DFT results

LDA gives MnPd in P4/mmm (+1% biaxial strain in the (001) plane) (remark: not the ground state) a V/N of 13.9 Å³ per atom. Measurements on unstrained MnPd (P4/mmm) find a volume of 14.84 Å³/atom (diffraction).
HSE06 gives GaVO4 in Pnc2 a V/N of 9.7 Å³ per atom.
PBEsol gives Pt5Zn3 in Cmmm (-2% uniaxial strain along [001]) a V/N of 14.3 Å³ per atom.
PBEsol gives ZnInPS in R3m a V/N of 22.5 Å³ per atom.